Calculated properties

compound & space group & system & experimental value & method & remark & result \\
\hline
β-GaS & - & +4.5% biaxial strain in the (0001) plane, other dimensions held & unstrained GaS (β, P63/mmc): highest zone-centre phonon 360.7 cm⁻¹ (293 K, A1g, Raman-active modes, Raman scattering) & PET-OMAD-S+D3(BJ) (machine-learned potential) & without LO-TO splitting & ω$_{max}$(Γ) 335 cm-1 \\
ordered In$_{0.5}$Ga$_{0.5}$ & Pm$\bar{3}$m, #221 & - & - & MACE-MPA-0 (machine-learned potential) & - & V/N 23 Å^3/atom \\
double perovskite NbScBa$_2$O$_6$ & Fm$\bar{3}$m, #225 & +1.6% biaxial strain in the (001) plane & - & DFT-HSE06 & - & computed E$_g$ 4.1 eV \\
MoS$_2$ & - & 2D form, on the lattice of MoSe2 & - & PET-OMat-S (machine-learned potential) & without LO-TO splitting & ω$_{max}$(Γ) 437 cm-1 \\
MnHfO2Br2 & Cmm2 & - & - & rev-vdW-DF2 & - & magnetization M 0.0 μ_B/atom \\
ordered Hf$_{0.5}$Zr$_{0.5}$NbSi$_2$ & Pmmm, #47 & at 6 GPa & - & DFT-PBEsol & - & lattice parameter along the a axis 3.662 angstrom; cell parameter along the b axis 4.552 angstrom; lattice parameter c 7.529 angstrom; theoretical density 7.514 g/cm^3; nearest-neighbor distance averaged over all atoms 2.605 angstrom; d$_{min}$(Si–first shell) 2.582 angstrom \\
Mo$_2$WTaS$_8$ & P3m1, #156 & - & - & DFT-PBE & doubtful & density of states N(E) averaged over approximately E$_F$ ± 0.4 eV 0.172 states/eV per atom \\
ordered Sn$_{0.5}$Ge$_{0.5}$As & P3m1, #156 & - & - & DFT-PBE & doubtful: it includes the strain energy of another functional's geometry & heat of formation 0.0 eV/atom \\
ordered Mg$_{0.75}$Zn$_{0.25}$O & P4/mmm, #123 & - & - & GW (G0W0@PBE) & - & computed E$_g$ (direct) 5.676 eV \\
ordered Ta$_{0.2}$Nb$_{0.8}$N & C2/m, #12 & at 5 GPa & - & DFT-PBEsol & - & V/N 10 Å^3/atom \\
LaIBr & P$\bar{3}$m1, #164 & P-3m1 order with 25% unlike pairs & - & optB88-vdW & doubtful & density of states N(E) averaged over approximately E$_F$ ± 0.4 eV 0.850 states/eV per atom \\
calcite-type CoCO$_3$ & - & -1.5% uniaxial strain along [0001] & unstrained CoCO3 (R-3c): volume 9.37 Å³/atom (diffraction) & DFT-r2SCAN & - & V/N 9 Å^3/atom \\
CuCl$_2$ & - & 2D form & - & PBEsol+U & doubtful: it relaxed to a cell whose proportions differ from the given one's by over 8% & magnetization M 0.3 μ_B/atom \\
LiAuBrI & P3m1, #156 & - & - & DFT (LDA) & - & conduction-band effective mass 0.16 mₑ \\
Co$_7$Dy$_2$BC$_2$ & P6/mmm, #191 & - & - & DFT-PBE & - & heat of formation -0.2 eV/atom \\
ordered NaTa$_{0.5}$Nb$_{0.5}$O$_3$ & R3, #146 & -1% biaxial strain in the (0001) plane & - & DFT-r2SCAN & - & conduction-band effective mass 0.77 mₑ \\